DFT results

[DFT (r2SCAN)] ordered Mg0.5Zn0.5O in P-4m2, No. 115: energy of mixing from ZnO and MgO in the F-43m structure = -11.73 meV/atom
[DFT (PBEsol)] MgHfZn4 in P6/mmm, No. 191: resistivity at 300 K = 11 μΩ cm
[DFT (r2SCAN)] SrS2 in I4/mcm: lowest optical phonon at the zone centre (negative if imaginary) = 87.30 cm⁻¹, mean lattice thermal conductivity at 300 K = 4.889 W/(m K), lattice thermal conductivity across the c axis at 300 K = 5.052 W/(m K), lattice thermal conductivity along the c axis at 300 K = 4.563 W/(m K), mean lattice thermal conductivity at 300 K with a single isotope of each element = 4.921 W/(m K)
[optB86b-vdW] Pd3In in Pm-3m, No. 221 (remark: without LO-TO splitting): highest zone-center phonon = 199 cm-1
[DFT (LDA)] CsGeFBr2 in P21/m, No. 11 (remark: doubtful): hole mass (harmonic mean over directions) = 0.925 m_e
[PET-MAD-S 1.6 (machine-learned potential)] YScCTe in P63mc, No. 186: volume = 20 Å³/atom
[r²SCAN+rVV10] HfZrSe2Te2 in P3m1, No. 156: volume = 28 Å³/atom
[DFT (r2SCAN)] Pb2Zn2STe3 in Pm, No. 6: volume = 30 Å³/atom
[DFT (PBEsol)] ZrPd2Mg in Fm-3m: formation energy = -0.7 eV/atom
[DFT (LDA)] CaO2 in C2/c, No. 15, (001) in-plane biaxial strain of -4.5%, no out-of-plane cell relaxation: energy relative to the unstrained cell = 45.47 meV/atom, mean in-plane stress, positive in tension = -15.42 GPa
[DFT (PBEsol)] Zn3PBrI2 in Pm, No. 6: volume = 28 Å³/atom
[HISS] L10 FeCo in P4/mmm, No. 123: calculated band gap = 0.0 eV [measured: FeCo (phase not stated): band gap = 0 eV (metallic, no gap)]
[PET-OMat-S (machine-learned potential)] Ti2Fe3P2 in R3m, No. 160: lowest optical phonon at the zone centre (negative if imaginary) = 175.8 cm⁻¹
[DFT (LDA)] CaBi2ZrO6 in R3, No. 146: electron effective mass = 0.96 m_e
[hybrid DFT (HSE06)] SiC in I212121, No. 24, (001) in-plane biaxial strain of -1%: calculated smallest direct gap = 0.164 eV [measured: unstrained SiC (cubic, F-43m): smallest direct gap = 6.0 eV (300 K)]
[DFT (r2SCAN)] In3Al2P2As3 in Imm2, No. 44, under +1.5% shear between [100] and [001]: energy relative to the unstrained cell = 0.830 meV/atom, shear stress = 0.708 GPa
[PET-MAD-S 1.6 (machine-learned potential)] YAlIn2F8 in P-1 (remark: doubtful: the cell and its end members may not have kept one structure): energy of mixing from AlInF4 and YInF4 in the C2/c structure = -1.975 meV/atom
[vdW-DF-cx] Nb4Rh in I4/m: volume = 17 Å³/atom
[MACE-MPA-0 (machine-learned potential)] Ca2Cu2PAs in P-6m2, No. 187, -0.8% axial strain in the [1-100] direction (remark: without LO-TO splitting): highest zone-center phonon = 256 cm-1
[hybrid DFT (HSE06)] SnNb2O6 in C2/c, -4.5% biaxial strain in the (001) plane: calculated band gap = 2.4 eV [measured: unstrained SnNb2O6 (C2/c): band gap = 2.4 eV]
[DFT (r2SCAN)] Zr3GeO8 in I-42m, +1.5% shear strain between [001] and [110]: mean distance to the nearest neighbour = 1.942 Å, shortest distance from O to its first shell of neighbours = 1.775 Å, longest distance from O to its first shell of neighbours = 2.189 Å
[hybrid DFT (HSE06)] Sr2Ca2As2S in I4/mmm, No. 139: density = 3.436 g/cm³, mean distance to the nearest neighbour = 2.820 Å, lattice constant a = 5.090 Å, lattice constant c = 16.31 Å, mean distance from the As site to its 9 nearest neighbours = 3.456 Å
[SevenNet-l3i5 (machine-learned potential)] MgPbHg2S4 in Cm, No. 8: lowest optical phonon at the zone centre (negative if imaginary) = 21.74 cm⁻¹
[BEEF-vdW] GaNbO4 in F-43m: lowest optical phonon at the zone centre (negative if imaginary) = -31.13 cm⁻¹
[r²SCAN+D3(BJ)] CdInGaSnAs4 in I-4 (remark: doubtful: it includes the strain energy of another functional's geometry): energy of mixing from CdIn2SnAs4 and CdGa2SnAs4 in the I-42m structure = -2.700 meV/atom
[r²SCAN+rVV10] TiMoTe4 in Pmmn: lowest optical phonon at the zone centre (negative if imaginary) = 22.02 cm⁻¹
[PBE0] GaIn4As3P2 in R3m, No. 160: calculated band gap = 1.1 eV
[DFT (PBEsol)] Sc2Ag3 in I4/mmm, No. 139: density of states within about 0.2 eV of the Fermi level = 0.658 states/eV per atom, shear modulus (Hill average) = 29.06 GPa, Young's modulus (Hill average) = 79.33 GPa, elastic constant C11 = 111.9 GPa, elastic constant C12 = 102.3 GPa, elastic constant C13 = 78.97 GPa
[DFT (r2SCAN)] Sc2InAlC in P4/mmm, No. 123: resistivity from phonons at 300 K (in the basal plane) = 30.46 μΩ cm, resistivity from phonons at 300 K (along c) = 23.24 μΩ cm, electron-phonon coupling constant λ = 0.119, electrons' mean free path at 300 K = 19.96 nm
[HSE12s] GdKO2 in R-3m: calculated band gap = 2.4 eV
[TASK] FrNa2AsTe4 in I-42m, No. 121: electron effective mass = 0.73 m_e
[DFT (PBEsol)] TaNb2Au6In3 in Cmmm: density of states within about 0.4 eV of the Fermi level = 0.449 states/eV per atom